Calculated properties

| compound | space group | case | experiment | functional | remark | calculated energy band gap [eV] |
|---|---|---|---|---|---|---|
| CsB3O5 | P212121 | - | optical gap = 7.42 eV (absorption edge) | AM05 | - | 5.5 |
| Nd3Ga3Ge2O10S3 | P-62c | on the r2SCAN structure | - | LAK | 4f levels left out | 4.0 |
| Cs2HgSn3Se8 | P212121 | - | band gap = 1.96 eV (orthorhombic) | DFT (PBE) | - | 1.2 |
| reedmergnerite (NaSi₃BO₈) | - | - | - | optB86b-vdW | - | 5.3 |
| zinc-blende AlAs | - | r2SCAN-optimized structure | band gap = 2.16 eV (cubic, indirect) | QSGW with the vertex | - | 2.5 |
| antifluorite Na2Se | Fm-3m | on the r2SCAN+rVV10 structure | - | hybrid DFT (HSE06) | - | 3.0 |
| zinc-blende InAs | F4̄3m | - | band gap = 0.36 eV (sphalerite, at Γ) | LAK | - | 0.2 |
| mixed-valence perovskite CsAuCl₃ | - | based on the r²SCAN-rVV10 crystal structure | - | r2SCAN0 | - | 1.6 |
| 1T-ZrSe₂ | P3̄m1 | based on the r²SCAN-rVV10 crystal structure | band gap = 1.18 eV | QSGW with the vertex | - | 1.3 |
| NaLuS2 | R-3m | on the r2SCAN structure | - | HISS | - | 3.7 |
| kesterite-type Cu₂ZnSnS₄ | - | - | - | revPBE | - | 0.0 |
| zircon-type LuVO₄ | I4₁/amd | - | band gap = 3.76 eV (optical absorption) | DFT (PBEsol) | - | 2.9 |